B4CO4 (I-4), (110) surface, 12.1 Å film by MVS => calculated smallest direct gap 5.724 eV
MgSnN2 (Pna21), (100) surface, 5.9 Å film by HSE => calculated smallest direct gap 1.610 eV [experimental value: bulk MgSnN2 (alloy, Fm-3m): band gap 2.3 eV]
Sr3V2O8 (C2, no. 5) by BLYP => calculated smallest direct gap 3.874 eV [experimental value: Sr3V2O8 (rhombohedral, R-3m): optical gap 3.85 eV (fundamental absorption boundary, optical absorption)]
Cs2PbCl2Br2 (I4/mmm, no. 139), (001)-oriented surface, 8.9 Å slab by r²SCAN+SOC => calculated smallest direct gap 2.013 eV
ordered CdS0.75Se0.25 (C2/m, no. 12), (010)-oriented surface, 7.7 Å slab by BEEF-vdW => calculated smallest direct gap 0.297 eV
GeO2, (001) film, approximately 10 Å thick by HSEsol => calculated smallest direct gap 3.740 eV
Rb2HgGeSe4, (001) film, ~14 Å thick, indexed on the ordered crystal's axes, outermost Se replaced by Te by HSEsol (remark: doubtful: the cells may differ in a second way, such as a distortion that only some of them made, so their differences needn't come from the stated change) => calculated smallest direct gap 1.394 eV
BiAlO3 (Pcca), (001) surface, 4.9 Å film by SOGGA => calculated smallest direct gap 2.264 eV
SnSSe (C2/c, no. 15) by HISS => calculated smallest direct gap 2.220 eV
ordered CdS0.6Se0.4 (Immm, no. 71), (100)-oriented surface, 7.7 Å slab by GGA-PBEsol => calculated smallest direct gap 0.166 eV
Be4CdTe5 (I-4m2, no. 119), (100)-oriented surface, 6.1 Å slab by HSE => calculated smallest direct gap 2.265 eV
Cd2Hg2STe3 (R3m, no. 160), (11-20)-oriented surface, 4.5 Å slab by HSEsol => calculated smallest direct gap 2.268 eV
In2Ga3AsSb4 (Imm2, no. 44), (010)-oriented surface, 6.6 Å slab by HISS => calculated smallest direct gap 0.672 eV
InAl2P2Sb (P3m1, no. 156), (11-20)-oriented surface, 8.1 Å slab by HSE => calculated smallest direct gap 1.678 eV
SnP2O6F2 (P-3, no. 147), sheet, 1 ML by HSEsol => calculated smallest direct gap 7.024 eV
GaO (Immm, no. 71), (010)-oriented surface, 4.0 Å slab by r²SCAN+D3(BJ) => calculated smallest direct gap 3.194 eV
ZrTi2Pt3Si3 (P3m1) by HSE => calculated smallest direct gap 2.171 eV
SrO2 (Cmcm, no. 63) by GGA-PBEsol => calculated smallest direct gap 2.952 eV
4H-GaSe, sheet, 1 ML by HSE06@PBE => calculated smallest direct gap 3.005 eV [experimental value: GaSe (P63mc): band gap 2.3 eV (film, 3 layers, 77 K, scanning tunnelling spectroscopy)]
FrLuSe2 (R-3m, no. 166), (11-20)-oriented surface, 6.2 Å slab by HSE => calculated smallest direct gap 2.258 eV
Ca2Ti3O8 (C2/m, no. 12), (110)-oriented surface, 15.7 Å slab by vdW-DF-C09 => calculated smallest direct gap 2.877 eV
SrSiV2O8 (P-3, no. 147) by HISS => calculated smallest direct gap 5.234 eV, hole mass (harmonic mean over directions) 1.653 m_e
ordered Ga0.8Al0.2As (I-4, no. 82), (100)-oriented surface, 9.0 Å slab by GGA-PBEsol => calculated smallest direct gap 0.991 eV [experimental value: Ga0.8Al0.2As (alloy, F-43m): band gap 1.76 eV (film, low temperature, -400 mV bias, photocurrent onset)]
Bi2OS2 (C2/m, no. 12), sheet, 1 ML by HISS+SOC => calculated smallest direct gap 2.553 eV, hole mass (harmonic mean over directions) 1.930 m_e [experimental value: Bi2OS2 (P4/nmm): optical gap 0.99 eV (from a Tauc plot that assumes a direct transition, at an unstated temperature, by diffuse reflectance, on a powder)]